First-principles data

At the r2SCAN+rVV10+SOC level, B3Co6GeHf3Si2 (space group Fmm2, #42) (-2.25% equibiaxial strain in (001)) shows a density of states within about 0.4 eV of the Fermi level of 0.442 states/eV per atom, an energy relative to the unstrained cell of 15.91 meV/atom and a mean in-plane stress, positive in tension of -10.04 GPa.
At the HSE06 hybrid DFT level, BaCoP2Rh4 (space group Immm, #71) (remark: doubtful: it includes the strain energy of another functional's geometry) shows a formation energy of -0.7 eV per atom.
At the DFT (PBEsol) level, Ba2CoNiSb2 (space group P-6m2) shows an elastic constant C13 of 31.47 GPa, an elastic constant C33 of 80.02 GPa, an elastic constant C44 of 26.93 GPa, a largest spin moment on one atom of 1.159 μB, a Poisson's ratio (Hill average) of 0.317 and a longitudinal speed of sound in a polycrystal of 3.652 km/s.
At the DFT (PBEsol) level, FeHf2Zn (space group P4/mmm, #123) shows a formation energy of -0.3 eV per atom.
At the LDA+SOC level, As2CoU (space group P4/nmm, #129) (remark: doubtful) shows a magnetic moment of 0.0 μB per atom. Measurements on it find a net moment of 0.45 μB/atom (roughly).
According to HSE06 hybrid DFT, Al2C2Cr3Nb (space group P3m1, #156) (-3% equibiaxial strain in (0001)) has an energy relative to the unstrained cell of 28.28 meV/atom and a mean in-plane stress, positive in tension of -13.52 GPa.
At the r2SCAN meta-GGA level, LaCmBr3Cl3 (space group P-6, #174) (-3% strain applied along the [11-20] axis) shows a calculated band gap of 3.8 eV.
According to DFT-LDA, ordered Li4Sn0.5Si0.5O4 (space group Amm2, #38) (remark: doubtful: it includes the strain energy of another functional's geometry) has a formation energy of -2.3 eV per atom.
According to TM, Bi2Li2Th (space group P-3m1, #164) (at 3 GPa) has a calculated band gap of 0.3 eV.
At the HSE06+D3(BJ) level, ordered Ta0.5Nb0.5S2 (space group R3m, #160) shows a density of states within about 0.2 eV of the Fermi level of 0.450 states/eV per atom.
At the DFT (PBEsol) level, Co3Fe3MnPt (space group P4mm, #99) (-1% equibiaxial strain in (001)) (remark: not the ground state) shows a lattice constant a of 3.538 Å, a lattice constant c of 7.358 Å, a density of 10.72 g/cm³, a mean distance to the nearest neighbour of 2.457 Å, a shortest distance from Mn to its first shell of neighbours of 2.504 Å and a longest distance from Mn to its first shell of neighbours of 2.725 Å.
According to revTPSS, ordered Sn0.25Si0.75Te2 (space group C2, #5) (remark: doubtful: it includes the strain energy of another functional's geometry) has a formation energy of -0.1 eV per atom.
At the DFT (PBEsol) level, delafossite AgAlO2 (space group R-3m, #166) (-0.75% strain applied along the [11-20] axis) shows an electron effective mass of 0.50 electron masses.
At the DFT-LDA level, Al4Ni (space group I4/m, #87) (-1.2% equibiaxial strain in (001)) shows a calculated band gap of 0.0 eV.
According to HSE06 hybrid DFT, Cu3V (space group P6_3/mmc, #194) (remark: not the ground state) has a magnetic moment of 0.8 μB per atom.
At the r2SCAN+D3(BJ) level, Br8C10N2 (space group P2_1/c, #14) shows a formation energy of 0.3 eV per atom.
According to HISS, Ga2LiSc2 (space group P4/mbm, #127) has a volume of 19 Å³ per atom.
At the PBE+U level, EuGe4Hf3Mn4 (space group Pm, #6) shows a magnetic moment of 0.0 μB per atom.
According to rSCAN, O3SnZr (space group P4mm, #99) (+1% uniaxial deformation along [110], cell otherwise fixed) has an electron effective mass of 0.35 electron masses.
According to r2SCAN meta-GGA, ordered La2GeS0.5Se0.5 (space group P2/m, #10) has a lattice constant a of 7.548 Å, a lattice constant b of 4.366 Å, a lattice constant c of 7.570 Å, a density of 5.733 g/cm³ and a mean distance to the nearest neighbour of 3.066 Å.
At the r2SCAN meta-GGA level, anti-NiAs-type NNb shows a lattice constant a of 2.970 Å, a lattice constant c of 5.581 Å, a density of 8.330 g/cm³, a mean distance to the nearest neighbour of 2.211 Å, a shortest distance from Nb to its first shell of neighbours of 2.211 Å and a longest distance from Nb to its first shell of neighbours of 2.211 Å. In the lab, it shows a = 2.968, c = 5.548 Å (hexagonal). In the lab, NNb (cubic, Fm-3m) shows a density of 8.36 g/cm³ (theoretical density).
At the PET-OMAD-S (machine-learned potential) level, BIn3N2P2 (space group P3m1, #156) (-2.4% equibiaxial strain in (0001)) shows an energy relative to the unstrained cell of 11.13 meV/atom and a mean in-plane stress, positive in tension of -4.533 GPa.
According to HSE06 hybrid DFT, CoCr (space group P-6m2, #187) has a volume of 10 Å³ per atom.
According to MN12-SX, O3P2 (space group P2_1/m, #11) has a calculated smallest direct gap of 5.035 eV.
At the DFT (PBEsol) level, FeIr3 (space group Pm-3m, #221) (lattice fixed to that of UIr3) shows an elastic Debye temperature of 309.2 K.
At the r2SCAN meta-GGA level, La2Cu2PbSn (space group P-6m2) (+1.6% biaxial strain in the (0001) plane) shows a strain normal to the (0001) plane of -1.598 %.
According to r2SCAN meta-GGA, Ba2O5Y2 (space group P2_1/c, #14) (lattice fixed to that of Ba2Bi2O5) (remark: doubtful: a control may not isolate what it is meant to, or may not be quite as described) has an onset of strong absorption (10 per μm) of 4.704 eV, a reflectance at 589 nm of 11.89 %, a refractive index at 589 nm of 2.052, a refractive index at 193 nm of 2.410 and an extinction coefficient at 193 nm of 1.137.
At the SCAN level, MoS2 (space group P4_2/mnm, #136) shows a calculated band gap of 0.0 eV.
According to r2SCAN+D3(BJ)-ATM, C7H3ClN2O2 (space group P-1, #2) (at 6 GPa) (remark: doubtful) has a hole mass (harmonic mean over directions) of 3.278 m_e.
At the DFT (PBEsol) level, Cs2NiRh2S4 (space group Cmme, #67) (-2.4% biaxial strain parallel to (001), zero out-of-plane strain) shows an energy relative to the unstrained cell of 6.773 meV/atom and a mean in-plane stress, positive in tension of -1.951 GPa.
According to r2SCAN meta-GGA, MnAgIn2Te4 (space group I-42m) (+3% biaxial strain in the (001) plane) has a density of states within about 0.2 eV of the Fermi level of 0.335 states/eV per atom, a spin polarisation near the Fermi level of -60.58 % and a largest spin moment on one atom of 4.162 μB.
According to DFT (PBEsol), PPd5Sn (space group P4/mmm, #123) has a formation energy of -0.6 eV per atom.